Calculated properties

| compound | space group | system | theory | remark | result | experiment |
|---|---|---|---|---|---|---|
| monoclinic yttrium indium gallium oxide YInGa₂O₆ | Cm | - | SevenNet-l3i5 (machine-learned potential) | - | volume 12.8 Å³/atom | - |
| rhombohedral sodium iodide Na₂I₃ | R3̄c | external pressure of 8 GPa | DFT-PBE | - | a 6.558 Å; c-axis length 22.63 Å; mass density 5.043 g/cc; mean nearest-neighbour (NN) spacing 2.938 Å; Na-site bond length averaged over the 7 nearest neighbours 3.005 Å | - |
| monoclinic Pb₂Ge₂Se₂TeS | Pm | - | rVV10 | - | average first-shell bond length around the Pb site 3.254 Å | - |
| CuCo2InO4 | C2/m | - | PET-OMat-S (machine-learned potential) | - | compression modulus 148 GPa | - |
| NiIn2SnO6 | P-6m2 | - | optB88-vdW | - | calculated band gap 0.00 eV | - |
| ZrTiGe2 | P-6m2 | started as P-6m2 | DFT-PBE | - | a 3.964 Å; c-axis length 5.617 Å; mass density 6.177 g/cc; mean nearest-neighbour (NN) spacing 2.651 Å; min. NN distance for Ti 2.636 Å | - |
| trigonal iridium nickel silicide IrNi₃Si₂ | P3̄m1 | in the unit cell of CoNi₃Si₂ | DFT-PBEsol | - | DOS near EF (about ±0.2 eV) 0.371 states/eV per atom | - |
| Si8C3Ge5 | Cm | +2.4% biaxial strain in the (001) plane | DFT-PBEsol | - | volume 16.9 Å³/atom | - |
| Mn2AlAs3 | P-6m2 | - | DFT-PBE | - | DOS near EF (about ±0.2 eV) 0.656 states/eV per atom; spin polarization near the Fermi level -18.09 %; maximum site-projected spin moment 2.883 Bohr magnetons | - |
| hexagonal ReSeTe | P6̄m2 | - | PET-OMat-S (machine-learned potential) | doubtful: it includes the strain energy of another functional's geometry | E_form 0.05 eV/atom | - |
| monoclinic indium gallium aluminum nitride InGa₂Al₃N₆ | Cm | - | DFT-PBE | doubtful | harmonic mean of the directional hole effective masses 0.680 mₑ | - |
| cubic antiperovskite PbCa₃O | - | external pressure of 1 GPa | RPBE+D3 | doubtful | GH 38.25 GPa; isotropic Young's modulus in the Voigt–Reuss–Hill (VRH) scheme 90.93 GPa; elastic stiffness coefficient c11 87.13 GPa; elastic stiffness coefficient c12 29.44 GPa; elastic stiffness coefficient c44 46.20 GPa; Poisson's ratio νH in the Hill approximation 0.189 | - |
| trigonal W-Ta-Al compound WTaAl₁₀ | P312 | - | DFT-PBE | - | mass density 5.532 g/cc; mean nearest-neighbour (NN) spacing 2.773 Å; a 4.950 Å; c-axis length 8.978 Å; Ta-site bond length averaged over the 12 nearest neighbours 2.831 Å | - |
| monoclinic niobium antimonide NbSb₂ | C2/m | under biaxial strain of -3.6% in the (010) plane, other dimensions fixed | DFT-r2SCAN | - | mean nearest-neighbour (NN) spacing 2.790 Å; minimum first-shell distance around Sb 2.714 Å; longest center-to-vertex distance in the Sb coordination polyhedron 2.987 Å | - |
| Sr2LuNbO6 | P4/mmm | - | SevenNet-l3i5 (machine-learned potential) | - | elastic stiffness coefficient c44 30.33 GPa | - |
| cubic Li-La-Cd compound Li₂LaCd | Fm3̄m | - | DFT-r2SCAN | - | volume 23.3 Å³/atom | - |
| zinc-blende GaAs | F4̄3m | - | GFN1-xTB (tight binding) | - | compression modulus 56 GPa | bulk modulus = 75.4 GPa (single crystal, 298 K, from single-crystal elastic constants) |
| GeSb₂Se₂Te₂ | - | isolated sheet | DFT (LDA) | doubtful: the k-points may have missed a band edge, or a crossing of bands | electron affinity 5.19 eV | - |
| cubic zinc aluminum oxide ZnAl₂O₄ | Fd3̄m | in the unit cell of CdAl₂O₄ | DFT (LDA) | without LO-TO splitting | maximum zone-center phonon frequency (no LO-TO splitting) 677 1/cm | unstrained ZnAl2O4 (Fd-3m): highest zone-centre phonon = 758 cm⁻¹ (single crystal, Raman) |
| trigonal Sn₃Mg₄SiN₈ | P3m1 | - | PET-OMat-S (machine-learned potential) | without LO-TO splitting | maximum zone-center phonon frequency (no LO-TO splitting) 903 1/cm | - |
| orthorhombic iridium tungsten oxide IrWO₅ | Amm2 | +0.8% equibiaxial strain in (001) | DFT-PBE | - | a 3.829 Å; lattice constant b 3.993 Å; c-axis length 12.44 Å; mass density 7.961 g/cc; mean nearest-neighbour (NN) spacing 1.917 Å; minimum first-shell distance around W 1.802 Å | - |
| trigonal cadmium zinc sulfide CdZnS₂ | P3m1 | - | PET-OMat-S+D3(BJ) (machine-learned potential) | - | volume 22.2 Å³/atom | - |
| GeTiO3 | Pm-3m | - | GW (G0W0@PBE) | - | calculated direct band gap 3.361 eV | - |
| trigonal In₂SSe₂ | P3̄m1 | under biaxial strain of +2% in the (0001) plane, other dimensions fixed | DFT-HSE06 | - | calculated direct band gap 1.245 eV | - |
| orthorhombic chromium oxide CrO₃ | Ama2 | - | DFT (LDA) | doubtful | harmonic mean of the directional hole effective masses 2.479 mₑ | - |
| layered CoLiO₂ | - | -1.5% equibiaxial strain in (112̄0) | GLLB-SC | doubtful | harmonic mean of the directional hole effective masses 3.722 mₑ | - |
| cubic tungsten sulfide WS₃ | Pm3̄m | - | DFT-r2SCAN | doubtful: it includes the strain energy of another functional's geometry | energy relative to the P6/mmm phase 52.38 meV atom⁻¹ | - |
| trigonal Te | P3121 | - | TPSS | doubtful: the gap is so narrow that the bands may be crossed or inverted | calculated band gap 0.14 eV | band gap = 0.33 eV |
| manganese titanium chloride MnTiCl₆ | - | isolated sheet, both in-plane lattice constants changed by -2.4% | CHGNet 0.3.0 (machine-learned potential) | - | strain energy 4.185 meV atom⁻¹; mean normal membrane stress (tension positive) -0.651 N/m | - |
| HgZn2S3 | P3m1 | +0.5% biaxial strain in the (0001) plane | DFT-r2SCAN | - | volume 21.7 Å³/atom | - |
| rhombohedral InSbSe₂Te | R3m | - | PBE+D3(BJ) | doubtful: the gap is so narrow that the bands may be inverted | effective mass of electrons 0.20 mₑ | - |
| GdN | Fm-3m | -1.5% biaxial strain in the (001) plane | DFT-PBE | - | calculated band gap 0.00 eV | GdN (Fm-3m): band gap = 0.95 eV (film, 95 nm, optical absorption) |